DFT results

| Compound | Symmetry | Case | Method | Remark | Result | observed |
|---|---|---|---|---|---|---|
| stannite CZGSe | - | - | HSEsol | - | computed min. direct gap 0.753 eV | Cu2ZnGeSe4 (I-4): band gap 1.38 eV (powder, diffuse reflectance) |
| F2NiPt | R-3m, no. 166 | biaxial ε∥ = +3.6%, (0001) plane | HSE | - | computed electronic band gap 0.00 eV | - |
| Ag2SSe3SiZn | Cm, no. 8 | Cm ordering, 67% unlike pairs | HSE | - | V/N 23.5 Å³/atom | - |
| CsO4RbW | I-4, no. 82 | - | LDA | doubtful | harmonic mean of the directional hole effective masses 4.499 m₀ | - |
| Pt2S3Se3Sn | P3m1, no. 156 | biaxial ε∥ = -1.6%, (0001) plane | HSE06+D3 | - | V/N 21.2 Å³/atom | - |
| ordered PbS0.25Se0.75 | Cmmm, no. 65 | - | PET-OMAD-S (machine-learned potential) | - | lowest q = 0 optical phonon frequency ν_opt (minus sign if imaginary) 25.58 1/cm | - |
| Al4Ga4SSe7 | P3m1, no. 156 | biaxial ε∥ = +1.5%, (0001) plane | HISS | - | computed min. direct gap 1.997 eV | - |
| NbO8ScTaY | P2, no. 3 | ε = +3% along [100], all other strain components zero | r²SCAN | - | mean nearest-neighbour (NN) spacing 1.975 angstrom; shortest Y–X distance (X in the first shell) 2.229 angstrom; first-shell Y bond distance (max.) 2.391 angstrom | - |
| β-lead monoxide | - | - | r2SCAN+rVV10 | - | photon energy at which the absorption coefficient reaches 10 μm⁻¹ 2.990 eV; reflectance (589 nm) 22.40 %; real part of the complex refractive index at 589 nm 2.797; k (589 nm) 0.000; real part of the complex refractive index at 193 nm 1.951; k (193 nm) 1.544 | refractive index 2.51 (massicot, at 589 nm) |
| H8N2Pb4S2 | C2/c, no. 15 | - | evGW0@PBEsol | - | computed min. direct gap 2.748 eV | - |
| HfMo2N4V | P3m1, no. 156 | biaxial ε∥ = +0.5%, (0001) plane | r²SCAN | - | V/N 10.2 Å³/atom | - |
| AgNb3Ta2 | Cmmm, no. 65 | - | MACE-MPA-0 (machine-learned potential) | - | incompressibility 152 GPa | - |
| BaI6K2Sn | R3, no. 146 | at a pressure of 1 GPa | HSE | - | conduction-band effective mass 0.96 m₀ | - |
| MgZn3Se4 | P3m1 | on the lattice of MgZn3S4 | GGA-PBEsol | without LO-TO splitting | highest-frequency Γ mode without LO–TO splitting 395 1/cm | - |
| C2HfN5Nb6 | Imm2, no. 44 | - | HSE | - | computed electronic band gap 0.00 eV | - |
| LaRuSn | P4/nmm, no. 129 | - | r²SCAN | - | formation energy from the elements -0.60 eV per atom | - |
| Al3As6Ga2In | P3m1, no. 156 | at the lattice parameters of InGa2Al3P6 | HSE | - | computed min. direct gap 1.595 eV | - |
| CIF3 (trifluoromethyl iodide) | Cmc2_1, no. 36 | biaxial ε∥ = -1.5%, (010) plane | HSE06+D3 | - | computed min. direct gap 4.646 eV; elastic strain energy 0.980 meV/atom; mean biaxial stress (tension positive) -0.173 GPa | - |
| Hg5ZnS2Te4 | P3m1 | - | SOGGA | - | elastic stiffness coefficient c44 12.71 GPa; VRH Poisson's ratio 0.362; polycrystalline longitudinal sound velocity 2.994 km/s; transverse acoustic velocity vT in polycrystalline form 1.392 km/s; Debye temperature derived from elastic moduli 150.4 K | - |
| ordered Sn0.5Si3.5C | Cm, no. 8 | biaxial ε∥ = -1.6%, (001) plane | GGA-PBEsol | - | DOS near EF (about ±0.2 eV) 0.090 states/eV per atom; elastic strain energy 6.056 meV/atom; mean biaxial stress (tension positive) -3.516 GPa | - |
| Hf3PtS6Se2 | C2/m, no. 12 | - | r2SCAN+rVV10 | - | harmonic mean of the directional hole effective masses 0.318 m₀ | - |
| SSb3Y4 | Pmm2, no. 25 | - | HSE | doubtful: it includes the strain energy of another functional's geometry | formation energy from the elements -1.47 eV per atom | - |
| HfSe4Sn | P-42c, no. 112 | - | GGA-PBEsol | - | reflectance (589 nm) 29.20 %; real part of the complex refractive index at 589 nm 3.169; k (589 nm) 0.723; real part of the complex refractive index at 193 nm 1.499; k (193 nm) 1.693 | - |
| AsCa2I | P3m1, no. 156 | - | LDA | - | conduction-band effective mass 0.67 m₀ | - |
| C3H3BrN2O3 | P2_1/m, no. 11 | - | HISS | doubtful | harmonic mean of the directional hole effective masses 2.642 m₀ | - |
| Pb4S2SeTe | I-42m, no. 121 | - | HSEsol | - | conduction-band effective mass 0.39 m₀ | - |
| In2AlP2As | P3m1 | +1.6% biaxial strain in the (0001) plane | LAK | - | harmonic mean of the directional hole effective masses 0.259 m₀ | - |
| CaCuGe3Pd2Sr | P1, no. 1 | - | BLYP | - | DOS near EF (about ±0.4 eV) 0.538 states/eV per atom | - |
| AsLa2Te | P6_3/mmc, no. 194 | - | rev-vdW-DF2 | - | DOS near EF (about ±0.2 eV) 0.535 states/eV per atom | - |
| NbMoC2 | P-6m2 | - | HSEsol | - | Debye temperature derived from elastic moduli 711.3 K | - |
| K2LiMnH6 | P-3m1 | - | LDA | - | V/N 12.4 Å³/atom | - |
| Sb6ScY5 | C2/m, no. 12 | biaxial ε∥ = -1.5%, (001) plane | HLE17 | - | computed electronic band gap 0.00 eV | - |